DFT results

InGa$_{2}$ScN$_{4}$ (space group Cmmm, No. 65)
functional: MACE-MPA-0 (machine-learned potential)
volume: 11.2 Å^3/atom

Sn$_{3}$Mg$_{8}$Si (space group Pm$\bar{3}$m, No. 221)
functional: PET-OMAD-S (machine-learned potential)
volume: 24.4 Å^3/atom

wurtzite zinc monoxide (space group P6$_{3}$mc, No. 186), biaxially strained by +3.6% in the (0001) plane
functional: SevenNet-l3i5 (machine-learned potential)
volume: 12.8 Å^3/atom
lab value: unstrained ZnO (P63mc): volume = 11.90 Å³/atom (293 K, diffraction)

Heusler AlCu$_{2}$Hf (space group Fm$\bar{3}$m, No. 225)
functional: LDA
volume: 14.0 Å^3/atom

hcp elemental magnesium (space group P6$_{3}$/mmc, No. 194), at a pressure of 8 GPa
functional: PBEsol
volume: 19.2 Å^3/atom
lab value: Mg (P63/mmc) at ambient pressure: volume = 23.24 Å³/atom (diffraction)

zinc-blende aluminum monophosphide (space group F$\bar{4}$3m, No. 216), biaxially strained by -1% in the (001) plane
functional: PET-MAD-S 1.6 (machine-learned potential)
volume: 20.3 Å^3/atom

ZnMgTe$_{2}$ (space group P$\bar{4}$m2, No. 115)
functional: PBE
volume: 31.8 Å^3/atom

AlScN$_{2}$ (space group P$\bar{4}$m2, No. 115)
functional: PBE
volume: 12.6 Å^3/atom